First-principles data

When Ga23Si2As12P11 in No. 156 is calculated with HSE06, the total magnetic moment per atom is 0.00 μB/atom.

When LiPtRhO4 in No. 91 is calculated with r2SCAN, the r2SCAN-calculated ε_inf is 6.08.

We ran the study of adsorption in HSE06 (starting from r²SCAN+rVV10's structures) on Cs3VSe4(001) in No. 62 (slab: large) and found that its HSE06-calculated hydrogen adsorption energy ΔE_H is 0.01 eV.

We ran HSEsol on TlAg4Zn8Al3Te16 in No. 115 and found that its average volume per atom is 29.3 Å3/atom.

We ran r2SCAN on LiTlBa2Mg4Cr2O8(PO4)4 in R3 and found that its ΔE_f is -2.52 eV/atom.

We ran r2SCAN on ScZr2N2Te in No. 194 and found that its bulk modulus B_0 is 167 GPa.

When ordered Hf0.5Zr0.5O2 in No. 119 is calculated with r2SCAN, the shear modulus μ is 45 GPa and the E-modulus is 124 GPa.

When SrY2Sc2HfO6(O2)3 in No. 8 is calculated with r2SCAN, the average volume per atom is 12.3 Å3/atom.

When TlI3 in No. 63 is calculated with r²SCAN+rVV10, the total magnetic moment per atom is 0.00 μB/atom.

When Sr2CuRuO6 in No. 127 is calculated with r2SCAN, the average volume per atom is 11.8 Å3/atom.

When Ca4VO5 in No. 87 is calculated with r²SCAN+U, the decomposition energy (negative if stable) is 35 meV atom⁻¹.

When CuAl5S8 thiospinel is calculated with HSE06, the calculated electronic band gap is 2.48 eV.

When KIn4(112) in No. 139 is calculated with r2SCAN, the E_surf is 0.46 J m-2.

When CuAlSi2P4 in I-4 is calculated with HSE06+D3, the total magnetic moment per atom is 0.00 μB/atom.

We ran r²SCAN+rVV10 on Cs2ZnInBi2 in No. 115 and found that its average volume per atom is 38.3 Å3/atom.

We ran r2SCAN on Sc5AgPb3(10-10) in No. 193 and found that its E_surf is 0.93 J m-2.

When CaNi7O14 in No. 147 is calculated with r²SCAN+U+rVV10, the shear modulus μ is 44 GPa and the E-modulus is 111 GPa.

We ran r²SCAN+D4 on TiSiTe in No. 130 and found that its total magnetic moment per atom is 0.00 μB/atom.

When Ta11W5Pb in No. 129 is calculated with r²SCAN+rVV10, the calculated electronic band gap is 0.00 eV.

When TaSeS in No. 5 is calculated with r²SCAN+rVV10, the average volume per atom is 21.7 Å3/atom.

We ran HSE06 on Lu2TeSI2 in No. 11 and found that its calculated electronic band gap is 2.45 eV.

When BiScSn6O16 in No. 12 is calculated with r2SCAN, the ΔE_f is -1.91 eV/atom.

We ran DD-RSH-CAM with spin-orbit coupling on Zr2TeO6 in No. 14 and found that its calculated E_g^dir − E_g (DD-RSH-CAM) is 0.20 eV.

When a neutral missing O atom (Va_O) in Na3Sc2V3O12 in No. 230 (oxygen-rich environment) is calculated with r2SCAN, the formation energy is 5.59 eV.

We ran r²SCAN+U+rVV10 on Tl16SrLa15Ti15VO64 in P4mm and found that its mass density is 7.23 g/cm³ and its decomposition energy (negative if stable) is 39 meV atom⁻¹.

When Pu4MnFe3Si4 in No. 111 is calculated with r2SCAN, the total magnetic moment per atom is 2.62 μB/atom.

When Mg4MnTaN6 in C2/m is calculated with r2SCAN, the mass density is 5.80 g/cm³, the decomposition energy (negative if stable) is 85 meV atom⁻¹, the energy of cohesion is 4.89 eV/atom and the D(E_F) is 0.18 per eV per atom.

We ran r2SCAN on BiPd2Te2 in No. 194 and found that its mass density is 9.16 g/cm³, its decomposition energy (negative if stable) is 31 meV atom⁻¹, its energy of cohesion is 3.33 eV/atom and its D(E_F) is 0.50 per eV per atom.

When SiC in Pm is calculated with r2SCAN, the average volume per atom is 10.5 Å3/atom. In the lab, SiC (R3m) shows a volume of 10.33 Å³/atom (diffraction).

When Ga2HfS4(01-13) in No. 156 is calculated with r²SCAN+rVV10 (remark: may be polar), the E_surf is 0.77 J m-2.

We ran HSEsol on Ca4TiN4 in No. 215 and found that its total magnetic moment per atom is 0.00 μB/atom.

We ran r2SCAN on TiV2W4Hg in No. 129 and found that its ΔE_f is -0.06 eV/atom.